Crystal; Space group; System; Method; Remark; Result; measured
ZnZr3O; Pm-3m, no. 221; -; GGA-PBEsol; -; volume per atom 17 Å³ per atom; -
W6PtAg; Pm-3, no. 200; -; mBEEF; -; formation energy 0.3 eV atom⁻¹; -
MgAg2SnS4; I-42m, no. 121; -; r2SCAN+D3(BJ); -; calculated lowest direct bandgap 0.991 eV; -
TiV3NiZn; I4/mmm, no. 139; -; r2SCAN+rVV10; -; volume per atom 13 Å³ per atom; -
LaCrO4; I41/a; -; r2SCAN meta-GGA; -; formation energy -2.8 eV atom⁻¹; -
SrAlInSnO6; R3, no. 146; -2% biaxial strain in the (11-20) plane; r2SCAN meta-GGA; without LO-TO splitting; highest phonon wavenumber at q = 0 (without LO–TO splitting) 625 cm⁻¹; -
NbRh3Al2; P4/mmm, no. 123; -; GGA-PBEsol; -; formation energy -0.9 eV atom⁻¹; -
V2MoTi; Immm, no. 71; -; PET-OMat-S (machine-learned potential); -; max. Γ phonon freq. (computed cell) 259.0 cm⁻¹; -
SnPtSe4; Imma, no. 74; -; GGA-PBEsol; -; calculated band gap Eg 0.2 eV; -
AgCuZnPbSe4; I-4, no. 82; -; GGA-PBEsol; without LO-TO splitting; highest phonon wavenumber at q = 0 (without LO–TO splitting) 208 cm⁻¹; -
NaIn3P2Te2; P-4m2, no. 115; -1% biaxial strain in the (001) plane; TASK; -; calculated band gap Eg 1.5 eV; -
Nb2Ru3Sn2; R3m, no. 160; -; mBEEF; -; reciprocal of the direction-averaged inverse hole effective mass 0.834 m0; -
Hf2Au3Cu; P4mm, no. 99; -; GGA-PBEsol; -; bulk resistivity × MFP, c direction 46.81 10⁻¹⁶ Ω m²; -
SrCaGaSbO6; I-4, no. 82; -; r2SCAN meta-GGA; -; "mean high-frequency relative permittivity 3.947; zero-frequency electronic refractive index (directional average) 1.987; birefringence (ne − no) 0.016"; -
BaWAs3; C2/m, no. 12; -; GGA-PBEsol; without LO-TO splitting; highest phonon wavenumber at q = 0 (without LO–TO splitting) 283 cm⁻¹; -
MgHg6Te7; R3m; -1.6% uniaxial strain along [0001]; HISS; -; volume per atom 34 Å³ per atom; -
Pb2SSe; C2/m; -; B3PW91; -; calculated band gap Eg 1.2 eV; PbS0.5Se0.5 (alloy, Fm-3m): band gap 0.33 eV (300 K)
MgSe; P42/mnm; -; r2SCAN meta-GGA; -; "lowest ω_opt(Γ) (< 0 if imaginary) 27.14 cm⁻¹; lattice thermal conductivity (κxx + κyy + κzz)/3 at 300 K 10.13 W/(m K); κ_lat ⊥ c at 300 K 9.071 W/(m K); phonon thermal conductivity along the c-axis at 300 K 12.26 W/(m K); directionally averaged lattice thermal conductivity at 300 K without isotope scattering 10.63 W/(m K)"; -
Pd3Pt3Cu2; Immm, no. 71; -; r2SCAN meta-GGA; -; "calculated density 15.07 g/cm^3; avg. NN distance rNN 2.639 Å; a-axis lattice constant 3.836 Å; unit cell dimension b 3.930 Å; lattice parameter c 15.08 Å; avg. distance from Pt to its 12 NNs 2.738 Å"; -
Hf2NbCN2; I4mm, no. 107; -; r2SCAN meta-GGA; -; "density of states within about 0.2 eV of the Fermi energy 0.292 states/eV per atom; Drude ħω_p (rms average over x, y and z) 6.567 eV; ħω_p,ab 7.687 eV; Drude plasma energy ħω_p along the c axis 3.347 eV; product of resistivity and electron mean free path, averaged over directions 9.299 10⁻¹⁶ Ω m²; (ρλ)_ab 7.028 10⁻¹⁶ Ω m²"; -
AlSb; F-43m; +0.75% shear strain between [110] and [001]; PET-OMAD-S (machine-learned potential); -; "E(ε) − E(0) 0.189 meV per atom; shear stress τ 0.282 GPa"; -
In2GaAl2N5; I-4m2, no. 119; -; PET-MAD-S 1.6 (machine-learned potential); without LO-TO splitting; highest phonon wavenumber at q = 0 (without LO–TO splitting) 740 cm⁻¹; -
InAl3PSb3; R3m, no. 160; -; GGA-PBEsol; -; volume per atom 28 Å³ per atom; -
Ge7C; Pm, no. 6; -; r2SCAN meta-GGA; -; density of states within about 0.2 eV of the Fermi energy 0.077 states/eV per atom; -